Computed values

| Formula | Space group | Theory | Heat of formation [eV/atom] | experiment |
|---|---|---|---|---|
| AlGe3N5 | Cm | DFT-r2SCAN | -0.44 | - |
| CrCoIrPdPtZn3 | P4/nmm | DFT-r2SCAN | -0.25 | - |
| La2VO5 | P-1 | r2SCAN+U | -3.31 | - |
| V3MnFe2 | P-3m1 | DFT-r2SCAN | -0.12 | - |
| Nb10Mo2Sb4H | P-4m2 | DFT-r2SCAN | -0.30 | - |
| Ni2Au | Immm | DFT-r2SCAN | 0.12 | - |
| AgI | F-43m | DFT-r2SCAN | -0.31 | formation enthalpy -14.91 kcal/mol (zinc blende (γ)) |
| MgScNb3VN6 | P6322 | DFT-PBEsol | -1.45 | - |
| AlHTe | P6_3/mmc | r2SCAN+rVV10 | -0.20 | - |
| CaBi2TeSe3 | R3m | r2SCAN+rVV10 | -0.92 | - |
| LiAg2VO4 | I-4 | DFT-r2SCAN | -1.68 | - |
| CuIrO2 | R-3m | DFT-r2SCAN | -0.56 | - |
| Mn3FePd4 | Cmmm | DFT-r2SCAN | -0.39 | - |
| Hf2TiN4 | Pnma | DFT-r2SCAN | -1.76 | - |
| Zr3C | P-3m1 | DFT-r2SCAN | -0.48 | - |
| Rb2GeIr3O12 | R-3m | DFT-r2SCAN | -1.11 | - |
| Sr2AlO3 | Immm | DFT-r2SCAN | -2.80 | - |
| Ba2Sb2Te5 | Pnma | DFT-r2SCAN | -0.98 | - |
| C21N | P-1 | r2SCAN+rVV10 | 0.04 | - |
| K2SnTe5 | I4/mcm | DFT-r2SCAN | -0.65 | - |
| Nb6WBi | F4_132 | DFT-r2SCAN | -0.04 | - |
| CoGa2VTe6 | Pc | r2SCAN+rVV10 | -0.31 | - |
| Ce2MnN3 | Immm | DFT-r2SCAN | -1.48 | formation enthalpy -928 kJ/mol (oxide-melt drop solution calorimetry) |
| InAl3N4 | P6_3mc | DFT-r2SCAN | -1.21 | - |